ZrTiNb2N4 (#160), ε_biax = +2% in the (0001) plane, all other strains zero | r2SCAN | calculated VBM–CBM gap 0.00 eV
MgZnPI, two-dimensional (2D) nanosheet | HSE06@PBE (remark: doubtful) | valence band maximum below the vacuum level 3.72 eV
Pb2ZrTaO6 (#123) | MACE-MPA-0 (machine-learned potential) | V/N 14.3 Å3/atom
HfTaNb2Si4 (#47), at 20 GPa | PBE | a-axis length 3.531 Å | unit cell dimension b 4.471 Å | c lattice constant 7.418 Å | crystallographic density D_x 9.324 g cm⁻³ | mean nearest-neighbour (NN) spacing 2.553 Å | minimum distance from Si to its nearest neighbors 2.540 Å
Ag5PdSn2 (#25) | PBEsol (remark: doubtful: it includes the strain energy of another functional's geometry) | formation energy from the elements -0.13 eV atom⁻¹
VRu (Pm-3m), on the lattice of VFe | PET-OMat-S (machine-learned potential) | K_0 428 GPa
HfTiO4 (I-4m2), at 10 GPa | SevenNet-0 (machine-learned potential) (remark: without LO-TO splitting) | highest optical phonon frequency at Γ 676 1/cm
β-Zn2V2O7, -2.4% uniaxial deformation along [100] | PBEsol | V/N 11.9 Å3/atom [experiment: unstrained Zn2V2O7 (C2/m): volume 12.71 Å³/atom (diffraction)]
InAlSb2 (#160), applied [1-100]–[0001] shear of +2.25% | PET-OMat-S (machine-learned potential) | energy difference ΔE with respect to the unstrained lattice 0.983 meV atom⁻¹ | shear stress 0.422 GPa
Zn2SSe (#115) | PBEsol | K_0 72 GPa
Ti2V2Mn2FeCo (#99), uniaxial ε_[001] = +2%, ε_⊥ = 0 | PBEsol | density of states within about 0.2 eV of the Fermi energy 0.634 states/eV per atom | spin polarisation of the electronic states near the Fermi level 31.62 % | largest atomic spin magnetic moment 0.608 μ_B | energy difference ΔE with respect to the unstrained lattice 5.316 meV atom⁻¹ | uniaxial stress (+ tensile, − compressive) 7.341 GPa
Cu6Hg3As4S12 (#146), -1.5% uniaxial deformation along [0001] | r2SCAN0 | calculated VBM–CBM gap 2.19 eV
Zr2SnGeO8 (Cmm2) | rSCAN | electron band mass 0.80 m_e
MoReTe4 (P-6m2) | LAK | density of states within about 0.2 eV of the Fermi energy 0.247 states/eV per atom | spin polarisation of the electronic states near the Fermi level 99.00 % | largest atomic spin magnetic moment 1.237 μ_B
SrAl2SnO6 (#146) | PBEsol (remark: doubtful: it includes the strain energy of another functional's geometry) | formation energy from the elements -2.64 eV atom⁻¹
ScYN2 (#156) | mBJ | electron band mass 0.82 m_e
VTiCN (R3m), +1% uniaxial strain along [1-100] | PET-OMat-S (machine-learned potential) | energy difference ΔE with respect to the unstrained lattice 1.069 meV atom⁻¹ | uniaxial stress (+ tensile, − compressive) 3.597 GPa
ZrTaC2 (#227) | PBEsol | crystallographic density D_x 10.47 g cm⁻³ | mean nearest-neighbour (NN) spacing 2.254 Å | a-axis length 9.091 Å
K2WCl6 (#225) | LDA | V/N 23.1 Å3/atom
rock salt CsBr | WC | G_VRH 6.59 GPa | modulus of elasticity (Hill average) 17.06 GPa | relative energy E_rel vs. the CsCl-type polymorph 1.05 meV atom⁻¹ | Poisson's ratio from the Hill-averaged bulk and shear moduli 0.295 | aggregate compressional wave velocity V_P 2.435 km s⁻¹ [experiment: CsBr (CsCl type, Pm-3m): shear modulus 8.9 GPa (single crystal, 286 K, Hill average of single-crystal constants, ultrasonic pulse), longitudinal speed of sound 2.491 km/s (single crystal, 286 K, Hill average of single-crystal constants, ultrasonic pulse); CsBr (Pm-3m): Poisson's ratio 0.27; CsBr (cubic, Pm-3m): Young's modulus 23 GPa (293 K, polycrystal average from single-crystal data)]
CdZnO2 (#156) | PBE | formation energy from the elements -1.16 eV atom⁻¹
Nb4AsP3 (#9), Cc ordering, 50% unlike pairs | PBE | formation energy from the elements -0.95 eV atom⁻¹
monoclinic Na2CO3, ε_biax = +1.5% in the (001) plane, all other strains zero | r2SCAN | lowest optical phonon frequency at Γ (imaginary shown as negative) -57.10 1/cm | average high-frequency dielectric constant 2.256 | static refractive index n(0) averaged over directions 1.502 [experiment: unstrained Na2CO3 (C2/m): refractive index 1.535 (powder)]
Ca3Sc2Mn17Ge8 (Amm2) | PBE | V/N 15.6 Å3/atom